Simulation summary

Ga4Al3As7 (Cm), Cm order with 43% unlike pairs by r2SCAN meta-GGA => D_calc 4.599 g/cm^3, nearest-neighbor distance averaged over all atoms 2.453 Å, a 17.47 Å, b-axis length 4.014 Å, c-axis length 9.820 Å, angle between the a and c axes of the conventional cell 112.0 deg
SiAl (Cmmm) by rev-vdW-DF2 => electronic density of states near the Fermi level (within about 0.2 eV) 0.412 states/eV per atom, average Fermi velocity 13.84 10⁵ m/s
monoclinic NNbO3Ti (P21, no. 4) by HSE06 hybrid DFT => calculated energy band gap 3.40 eV
trigonal CdHgSe3Zn (P3m1, no. 156) by PET-MAD-S 1.6 (machine-learned potential) => formation energy -0.61 eV atom⁻¹
monoclinic BaBiO3 (C2/m) by r2SCAN meta-GGA => a 10.65 Å, b-axis length 6.156 Å, c-axis length 6.214 Å, D_calc 7.881 g/cm^3, nearest-neighbor distance averaged over all atoms 2.261 Å, angle between the a and c axes of the conventional cell 125.3 deg; vs experiment: a = 6.182, b = 6.136, c = 8.663 Å (monoclinic distorted perovskite, ceramic, 300 K, X-ray powder diffraction, on the paper's own axes); BaBiO3 (orthorhombic): density = 7.88 g/cm³
trigonal ordered W0.5Mo0.5N (P3m1, no. 156), (0001) in-plane biaxial strain of -2.4% by PET-OMat-S (machine-learned potential) => V/N 9.8 Å³/atom
stannite copper zinc germanium sulfide, with the lattice vectors of Cu2ZnSnS4 by DFT (PBEsol) => arithmetic mean of the Voigt and Reuss shear moduli 35.45 GPa, modulus of elasticity (Hill average) 89.28 GPa, second-order elastic constant C11 92.26 GPa, second-order elastic constant C12 46.41 GPa, second-order elastic constant C13 46.75 GPa
trigonal ordered W0.5Mo0.5S1.5Se0.5 (P3m1, no. 156), (0001) in-plane biaxial strain of -1.2% by GW (G0W0 from PBE) => calculated energy band gap 1.39 eV
hexagonal Mn3Sn (P63/mmc, no. 194), AFM, alternating (0001) planes by DFT (PBEsol) => D_calc 8.845 g/cm^3, nearest-neighbor distance averaged over all atoms 2.522 Å
monoclinic HfPtS2Se2 (C2/m, no. 12) by optB88-vdW => calculated energy band gap 0.00 eV
monoclinic Ge4NiPd2Pt (Pm, no. 6), (001) in-plane biaxial strain of -0.8% by DFT-LDA => electronic density of states near the Fermi level (within about 0.2 eV) 0.321 states/eV per atom, E(ε) − E(0) 1.184 meV/atom, average in-plane stress (σ_xx + σ_yy)/2 (tensile > 0) -1.569 GPa
SnGeSi2O8 (Immm), at 12 GPa by PBEsol+D3 => electron effective mass m* 0.34 m₀